{"compound": "Sc4HfN4", "space_group": "I4/m", "method": "GGA-PBEsol", "ΔEf [eV per atom]": -1.87}
{"compound": "ordered Si0.5Ge0.5", "space_group": "C2/m, No. 12", "system": "(001) surface, H-terminated 13.4 Å slab", "method": "GGA-PBEsol", "minimum interatomic distance excluding H atoms [angstrom]": 2.346}
{"compound": "Sc5Si2Sb", "space_group": "Fmmm", "method": "MS-B86bl", "electronic density of states near the Fermi level (within about 0.4 eV) [states/eV per atom]": 1.105}
{"compound": "Ni2AuSn4", "space_group": "R-3m, No. 166", "system": "W-for-Sn substitution (W_{Sn}) (10-fold site), sublattice concentration 1/16", "method": "HSE", "electronic density of states near the Fermi level (within about 0.4 eV) [states/eV per atom]": 0.300}
{"compound": "2H-gold", "system": "(11-20) surface, 4.3 Å thick layer", "method": "r²SCAN", "average nearest-neighbour interatomic distance [angstrom]": 2.784, "z_max − z_min of the slab's atomic positions [angstrom]": 2.775, "separation of the closest pair of atoms [angstrom]": 2.775}
{"compound": "HgIn2PbI2Cl2", "space_group": "Cm, No. 8", "method": "GGA-PBEsol", "hole effective mass (harmonic mean over directions) [mₑ]": 0.478, "mixing enthalpy with respect to C2/m HgIn2PbCl4 and C2/m HgIn2PbI4 [meV atom⁻¹]": 8.256}
{"compound": "MgZn2P2", "system": "(11-20)-oriented film, around 8 Å in thickness, indices relative to the ordered structure's axes", "method": "GGA-PBEsol", "length of lattice vector a [angstrom]": 6.431, "unit cell dimension b [angstrom]": 6.751, "average nearest-neighbour interatomic distance [angstrom]": 2.424, "out-of-plane distance between the outermost atoms [angstrom]": 6.124}
{"compound": "SrBiO2Cl", "space_group": "P21/m, No. 11", "system": "(010) surface, 6.3 Å thick layer", "lab value": "bulk SrBiO2Cl (Cmcm): band gap 3.5 eV (powder)", "method": "HSE", "calculated minimum direct band gap [eV]": 4.409}
{"compound": "MgCd2Zn2S5", "space_group": "Imm2", "system": "(100) surface, 7.9 Å film", "method": "LDA", "E_vac − E_VBM [eV]": 6.15}
{"compound": "In4Ga2Se5S", "space_group": "P3m1, No. 156", "system": "neutral In vacancy defect (Vac_{In}) (site 2 of 4), calculated in a cell of 36 atoms", "method": "SCAN+rVV10", "calculated widest band gap in the vicinity of the Fermi level [eV]": 0.581, "calculated energy gap between occupied and unoccupied states [eV]": 0.000}
{"compound": "elemental silicon-III", "lab value": "a = 6.636 Å (Si-III (BC8), metastable, recovered to ambient pressure)", "method": "r²SCAN", "length of lattice vector a [angstrom]": 6.649}
{"compound": "CrPd2Au", "space_group": "P4/mmm", "method": "r²SCAN", "elastic stiffness constant C13 [GPa]": 137.1, "elastic stiffness constant C33 [GPa]": 206.8, "elastic stiffness constant C44 [GPa]": 84.09, "largest on-site spin moment [Bohr magnetons]": 3.641, "Poisson's ratio (Hill)": 0.331, "speed of sound (longitudinal, polycrystalline) [km/s]": 4.359}
{"compound": "IrSF", "space_group": "P3m1, No. 156", "method": "HISS", "calculated band gap Eg [eV]": 2.81}
{"compound": "Y2Se2Te", "space_group": "Immm, No. 71", "method": "GGA-PBEsol", "calculated band gap Eg [eV]": 1.25}
{"compound": "Hf4S7Se", "system": "neutral S vacancy (site 2 of 7) in a sheet, 36-atom cell", "method": "r²SCAN", "remark": "doubtful", "total magnetization of the cell [Bohr magnetons]": 0.491, "largest on-site spin moment [Bohr magnetons]": 0.062}
{"compound": "rock-salt magnesium selenide", "space_group": "Fm-3m, No. 225", "system": "Bi-for-Mg substitution (Bi_{Mg}), sublattice concentration 1/16", "lab value": "undoped MgSe (zinc blende, F-43m): band gap 4.05 eV (300 K)", "method": "r²SCAN+D3(BJ)", "calculated widest band gap in the vicinity of the Fermi level [eV]": 2.400, "calculated energy gap between occupied and unoccupied states [eV]": 0.000}